DD-RSH-CAM predicts that monoclinic SnGeO$_{2}$ [No. 7] (+0.5% (010) biaxial strain) has a computed smallest direct gap of 3.061 eV and a median energy of the optical transitions of 5.952 eV.
GGA-PBEsol gives CuAlSSe [Pc] (P1 order with 50% unlike pairs) (remark: doubtful: it relaxed to a cell whose proportions differ from the given one's by over 8%) a volume of 19.6 Å³ per atom.
PBEsol+DMFT predicts that delafossite PdCoO$_{2}$ [No. 166] (+3.6% shear deformation between [1$\bar{1}$00] and [0001]) has a largest lasting moment of a d shell in the paramagnet of 0.078 μB, a largest instantaneous moment of a d shell of 1.037 μB and a mass enhancement of the quasiparticles of 1.233.
HSE gives wurtzite BP [P63mc] (+4.5% shear strain between [1-100] and [11-20]) a mean electron effective mass of 0.30 electron masses. Measurements on unstrained BP (zincblende, F-43m) find an electron mass of 0.67 m_e (300 K).
MS2 gives rhombohedral tantalum(IV) sulfide [No. 166] (+2.25% shear deformation between [11$\bar{2}$0] and [0001]) a density of states within about 0.2 eV of the Fermi level of 0.505 states/eV per atom and a mean Fermi velocity of 5.252 10⁵ m/s.
r²SCAN predicts that monoclinic Sc$_{6}$SnGeS$_{4}$ [No. 12] (uniaxial strain ε = -1% along [010]) has a density of states within about 0.4 eV of the Fermi level of 0.503 states/eV per atom, an energy relative to the unstrained cell of 0.637 meV/atom and a uniaxial stress, positive in tension of -1.054 GPa.
PBEsol+DMFT predicts that tetragonal Sc$_{2}$CrAu$_{9}$ [No. 123] has a largest lasting moment of a d shell in the paramagnet of 4.585 μB and a largest instantaneous moment of a d shell of 4.633 μB.
rVV10 predicts that rhombohedral tantalum ditelluride [No. 166] has a bulk modulus of 35 GPa.
GGA-PBEsol gives monoclinic MgSbS$_{2}$I [No. 12] (keeping the MgSbSe$_{2}$I lattice) a computed smallest direct gap of 1.241 eV.
LDA gives orthorhombic AgNCO [No. 63] (under 8 GPa pressure) a mean electron effective mass of 0.55 electron masses.
PET-OMat-S (machine-learned potential) gives orthorhombic YCu$_{4}$Ga [No. 65] a lowest optical phonon at the zone centre (negative if imaginary) of 77.68 cm⁻¹.
r²SCAN gives rhombohedral Zr$_{2}$AuIn$_{3}$ [No. 166] a density of 9.452 g/cm³, a mean distance to the nearest neighbour of 2.946 Å, a lattice constant a of 5.724 Å, a lattice constant c of 13.45 Å and a mean distance from the In site to its 6 nearest neighbours of 2.836 Å.
LDA predicts that a 2D form of ScGeBiTe$_{4}$ (remark: doubtful) has an electron affinity of 5.00 eV.
HSE predicts that tetragonal Pd$_{2}$NiSn [No. 123] has a density of states within about 0.2 eV of the Fermi level of 0.313 states/eV per atom and a mean Fermi velocity of 2.784 10⁵ m/s.
MACE-MPA-0 (machine-learned potential) predicts that monoclinic Ta$_{3}$HfO$_{8}$ [No. 13] has a volume of 10.6 Å³ per atom.
r²SCAN gives trigonal NiTi [No. 147] (uniaxial strain ε = -1% along [0001]) a density of states within about 0.4 eV of the Fermi level of 1.091 states/eV per atom, an energy relative to the unstrained cell of 0.436 meV/atom and a uniaxial stress, positive in tension of -0.983 GPa.
GGA-PBEsol gives CaMg5ZnCu [C2/c] a formation energy of -0.07 eV per atom.
HSE03 gives CdFe2O4 [Imma] a transverse speed of sound in a polycrystal of 3.348 km/s and an elastic Debye temperature of 493.3 K.
HSE predicts that Hf3PtS6Se2 [P3m1] (remark: doubtful: it includes the strain energy of another functional's geometry) has a formation energy of -1.39 eV per atom.
HSE predicts that orthorhombic silver metasilicate [No. 19] (uniaxial strain ε = -1.6% along [010]) has a computed band gap of 1.98 eV.
r²SCAN predicts that orthorhombic V$_{3}$Pb [No. 63] has a volume of 16.0 Å³ per atom. As measured, V3Pb (Pm-3n) has a volume of 15.04 Å³/atom (diffraction).
HSE06+D3(BJ) gives orthorhombic vanadyl difluoride [No. 44] (AFM ↑↑↓↓) a largest spin moment on one atom of 1.091 μB and an energy relative to the parallel start of -0.108 meV per V atom.
GGA-PBEsol predicts that UCoAl4 [P-62m] (+1% uniaxial strain along [0001]) has a net magnetic moment of 0.28 μB per atom.
r²SCAN predicts that trigonal VSeTe [No. 156] has a computed band gap of 0.00 eV.
GGA-PBEsol gives monoclinic Mn$_{2}$Pd$_{3}$Ni [No. 12] (uniaxial strain ε = -1.6% along [010]) a volume of 13.6 Å³ per atom.
r²SCAN predicts that tetragonal IrAlO$_{4}$ [No. 109] (under 7.5 GPa pressure) has a volume of 9.5 Å³ per atom.
HSE06+D3 predicts that trigonal W$_{2}$MoSe$_{4}$Te$_{2}$ [No. 156] (+0.75% (0001) biaxial strain) has a volume of 22.6 Å³ per atom.
HSE gives MgZrO3 [P4mm] a computed band gap of 3.69 eV.
WC predicts that Mg2TaN3 [Cmce] has a hole mass (harmonic mean over directions) of 1.254 m_e.
rev-vdW-DF2 gives monoclinic HfSn$_{4}$S$_{8}$Se$_{2}$ [No. 12] a volume of 23.7 Å³ per atom.
PET-OMAD-S (machine-learned potential) predicts that tetragonal HfCuIr$_{2}$Co$_{2}$Al$_{2}$ [No. 115] (-1.5% (001) biaxial strain) has an energy relative to the unstrained cell of 3.022 meV/atom and a mean in-plane stress, positive in tension of -2.263 GPa.
r²SCAN gives Bi2RuFeO6 [P4/mmm] (at 20 GPa) a change in volume of -8.427 %.